| Crystal | Space group | Case | Theory | Result | experiment |
|---|---|---|---|---|---|
| triclinic AsS4Sc | P-1, triclinic | - | r²SCAN+rVV10 | net moment 0.00 μB/atom | - |
| triclinic As2Cu5O10 | P-1, triclinic | - | derived from the RPA on the spins' coupling (on r²SCAN+U's orbitals) | lead of the best antiparallel order over parallel spins by the RPA 9.9 meV per magnetic atom | - |
| fct iron platinum | - | - | DFT-r2SCAN | volume 13.9 Å³/atom | volume 13.70 Å³/atom (diffraction) |
| filled skutterudite Fe4Sb12Sr | - | - | DFT-r2SCAN | density 7.49 g/cm³; energy above competing phases 45 meV/atom; cohesive energy 3.09 eV/atom; states at Fermi level 0.27 per eV per atom | - |
| tetragonal Cd3Te4Zn | I-42m, tetragonal | - | r²SCAN+rVV10 | net moment 0.00 μB/atom | - |
| triclinic potassium manganese phosphate | P-1, triclinic | - | r²SCAN+U | net moment 0.00 μB/atom | - |
| η-Hf3N2 | R-3m | (01-12) surface | DFT-r2SCAN | surface energy 2.47 J/m2 | - |
| triclinic Ge2Mn13 | P-1, triclinic | - | r²SCAN+DMFT at 600 K with a fixed double counting | magnetic ions' share of the states at the poorer edge of the gap by DMFT, taken as 0 if there is no gap or a wide band sets it 0.00 %; mean lasting moment of the Mn atoms by DMFT 3.10 μB | - |
| Ba3Ir2O7 | I4/mmm | - | DFT-r2SCAN | bulk modulus 140 GPa | - |
| trigonal GaO3Sn | P-31m, trigonal | - | DFT-r2SCAN | energy of formation -1.74 eV/atom | - |
| tetragonal CdIn4PtTb | P4/mmm, tetragonal | - | DFT-r2SCAN | bulk modulus 79 GPa | - |
| cubic Ca6Se8Zr | Fm-3m, cubic | element: Se | DFT-r2SCAN | mean screening shift of Se 3d5/2 0.99 eV | - |